| compound | space group | case | experiment | method | remark | result |
|---|---|---|---|---|---|---|
| ordered Sn0.125Ge0.125Si0.75O2 | #5 | biaxially strained by +2% in the (010) plane | - | LAK | - | theoretical smallest direct gap 4.599 eV |
| BaAl2HfO6 | #123 | 20 GPa | - | PBE | - | theoretical Eg 2.2 eV |
| PdVGeSi | #6 | same cell size and shape as PdNiGeSi | - | r2SCAN | - | theoretical Eg 0.0 eV |
| CsKNiF6 | #216 | - | - | GW (G0W0@PBEsol) | - | theoretical Eg 5.3 eV |
| Li6ZnO4 | #137 | - | - | PBEsol+U | - | me* 0.55 m₀ |
| zinc-blende tantalum mononitride | #216 | - | TaN (ε, hexagonal B35): density = 14.3 g/cm³ | PBEsol | - | ρ 12.36 g/cm^3; average nearest-neighbor distance 2.041 Å; cell length a 4.714 Å; ⟨dNN⟩ (Ta site, 4-fold coordination) 2.041 Å |
| TiSi3O8 | #156 | - | - | rigid-ion Morse (force field) | - | mean atomic volume 18 Å3/atom |
| auricupride (AuCu3) | - | +1% uniaxial strain parallel to [001] | - | CHGNet 0.3.0 (machine-learned potential) | - | strain energy per atom 0.206 meV/atom; uniaxial stress σ (positive in tension) 0.486 GPa |
| ordered Ge2.5Sn0.5N4 | #6 | biaxially strained by +0.5% in the (100) plane | - | PBE | - | strain energy per atom 0.561 meV/atom; mean in-plane stress σ∥ (positive = tensile) 1.355 GPa |
| Mn2IrCu | Pmmm | - | - | PBE | - | E_form -0.1 eV/atom |
| Ti2WRu3 | Cmmm | -1.5% uniaxial strain along [100] | - | PBE | - | longest Ti–X distance (X = first-shell neighbor) 2.680 Å; average strain perpendicular to the loading direction 0.552 % |
| HfZrNb4N6 | C2/m | - | - | PBEsol | - | average DOS within approximately ±0.4 eV of the Fermi level 0.345 states/eV per atom |
| PdSeS | #14 | -1% uniaxial strain parallel to [001] | - | rev-vdW-DF2 | doubtful | strain energy per atom 0.514 meV/atom |
| double perovskite Ba2FeMoO6 | Fm-3m | - | volume = 13.13 Å³/atom (diffraction) | MACE-MPA-0 (machine-learned potential) | - | mean atomic volume 14 Å3/atom |
| Pt2PdNiSi4 | Pm | +2% biaxial strain in the (100) plane | - | r2SCAN | - | average DOS within approximately ±0.2 eV of the Fermi level 0.287 states/eV per atom |
| YScInN3 | P3m1 | - | - | PET-OMAD-S (machine-learned potential) | - | E_form -1.2 eV/atom |